PET-OMat-S (machine-learned potential) run on ordered Cd0.2Mg0.8O in I-4m2 finished: volume per atom = 13.1 A^3/atom
PET-MAD-S 1.6 (machine-learned potential) run on La2Ag4PbGa in R-3m (remark: without LO-TO splitting) finished: highest phonon wavenumber at q = 0 (without LO–TO splitting) = 134 cm^-1
DFT (r2SCAN) run on trigonal lithium hexafluorozirconate (remark: doubtful) finished: conduction-band effective mass = 5.04 m_0
MACE-MPA-0 (machine-learned potential) run on RbBiO2 in C2/c finished: frequency of the lowest Γ-point optical mode (negative values denote imaginary frequencies) = 51.46 cm^-1
PBEsol0 run on Sc5InN6 in P2/m finished: calculated band gap = 2.21 eV
PET-MAD-S 1.6 (machine-learned potential) run on K2ClF in P4/mmm finished: GH = 13.54 GPa, Hill-averaged Young's modulus = 34.11 GPa, C11 = 41.07 GPa, C12 = 21.87 GPa, C13 = 7.99 GPa, C33 = 55.24 GPa
DFT (PBE) run on MnWSb2 in P-3m1, 3 GPa finished: largest single-site spin moment (m_max) = 2.879 μB
PET-OMat-S (machine-learned potential) run on ordered PbTe0.5S0.5 in P-4m2 finished: volume per atom = 42.2 A^3/atom
HSE06@PBE run on Al4Te2SeS in Pm, +1% biaxial strain in (100), no Poisson relaxation finished: calculated band gap = 2.10 eV
PBE+D3 run on Ga2Al5P2As5 in R3m finished: formation energy = -0.50 eV atom⁻¹
rigid-ion Morse (force field) run on ordered Sn0.25Si0.75O2 in Immm, (001) in-plane biaxial strain of -1% finished: strain-induced change in total energy = 3.944 meV/atom, mean in-plane stress (negative in compression) = -6.946 GPa
DFT (PBEsol) run on MgZnSeTe in Pmm2 finished: hole effective mass (harmonic mean over directions) = 0.309 m_0
SevenNet-l3i5 (machine-learned potential) run on SrFCl in P4/nmm finished: volume per atom = 20.4 A^3/atom; vs expt.: volume 19.74 Å³/atom (diffraction)
DFT (PBE) run on Ta5Nb5Si6 in I-4 finished: volume per atom = 16.1 A^3/atom
MACE-MPA-0 (machine-learned potential) run on NiCo2Al2 in P3m1 finished: volume per atom = 13.2 A^3/atom
DFT (PBEsol) run on HfZrC2 in R-3m, -1.2% biaxial strain in the (0001) plane finished: unit-cell parameter a = 3.241 Å, cell length c = 16.18 Å, volumetric mass density = 9.945 g/cm^3, average distance from each atom to its closest neighbor = 2.300 Å, minimum first-shell distance around Hf = 2.294 Å, longest Hf bond length in the first coordination shell = 2.294 Å
hybrid DFT (HSE06) run on titanium dioxide (TiO2) in P3_221 finished: calculated minimum direct band gap = 5.020 eV; vs expt.: TiO2 (anatase, I41/amd): smallest direct gap 3.98 eV (experiment quoted from earlier work)
SevenNet-l3i5 (machine-learned potential) run on PZT 50/50 (Pb2ZrTiO6) in Pmm2, (001) in-plane biaxial strain of +2.4% finished: strain-induced change in total energy = 7.056 meV/atom, mean in-plane stress (negative in compression) = 3.562 GPa
DFT (PBEsol) run on L12 ScIr3 in Pm-3m, same cell size and shape as ScPt3 finished: frequency of the lowest Γ-point optical mode (negative values denote imaginary frequencies) = 112.1 cm^-1
DFT (PBEsol) run on CoNiSi4 in P4/mmm finished: D(E) averaged from about 0.2 eV below to about 0.2 eV above EF = 0.178 states/eV per atom
PBE0@PBE run on Si2GeO6 in C222, -0.8% biaxial strain in the (001) plane finished: calculated minimum direct band gap = 7.380 eV
r²SCAN+D3(BJ) run on RbPb2I5 in I4/mcm finished: hole effective mass (harmonic mean over directions) = 0.953 m_0
DFT (PBE) run on PtRhCo2 in R-3m finished: net spin moment = 1.17 Bohr magnetons per atom
DFT (PBEsol) run on Lu2ScAlO6 in I4/m finished: volume per atom = 10.9 A^3/atom
DFT (PBEsol) run on elpasolite Rb2KScF6 in Fm-3m (remark: doubtful) finished: hole effective mass (harmonic mean over directions) = 5.622 m_0
DFT (PBEsol) run on trigonal Te in P3121, +2.4% uniaxial strain along [1-100] finished: volume per atom = 32.1 A^3/atom; vs expt.: unstrained Te (P3121): volume 33.94 Å³/atom (diffraction)
SevenNet-0 (machine-learned potential) run on sodium aluminate (NaAlO2) in R3m, 4.5 GPa finished: volume per atom = 10.4 A^3/atom
rigid-ion Morse (force field) run on BaSrZr2O6 in Pmm2 (remark: doubtful) finished: volume per atom = 14.6 A^3/atom
r²SCAN+D3(BJ) run on AuAlTe2 in P3m1, (0001) in-plane biaxial strain of -2.4% finished: D(E) averaged from about 0.2 eV below to about 0.2 eV above EF = 0.230 states/eV per atom, average vF = 3.311 10⁵ m/s
DFT (PBE) run on ordered Sc0.5Ga0.5N in R-3m, (10-10) in-plane biaxial strain of +1% finished: calculated band gap = 1.45 eV
PET-MAD-S 1.6 (machine-learned potential) run on HfZrN2 in P-6m2, +1.5% biaxial strain in the (11-20) plane finished: volume per atom = 12.1 A^3/atom
DFT (PBEsol) run on TaNbSb2O10 in Pm, (001) in-plane biaxial strain of +1.2% finished: strain-induced change in total energy = 3.234 meV/atom, mean in-plane stress (negative in compression) = 3.590 GPa